{"formula": "IrRhPt6", "sg": "P-6m2", "case": "-3.6% biaxial strain in the (0001) plane, other dimensions held", "xc": "SevenNet-0 (machine-learned potential)", "E_strain [meV atom⁻¹]": 75.75, "average in-plane stress (tensile positive) [GPa]": -24.67}
{"formula": "trigonal Co4WTa", "sg": "P-3m1, #164", "xc": "DFT-PBE", "largest atomic spin magnetic moment [μB]": 0.000}
{"formula": "hexagonal ScTaS2", "sg": "P-6m2, #187", "xc": "DFT-PBE", "lowest zone-centre optic mode frequency (negative when imaginary) [cm^-1]": -53.18}
{"formula": "tetragonal SiS2", "measured": "volume = 21.34 Å³/atom (diffraction)", "xc": "r2SCAN+D3(BJ)", "volume [Å³/atom]": 22}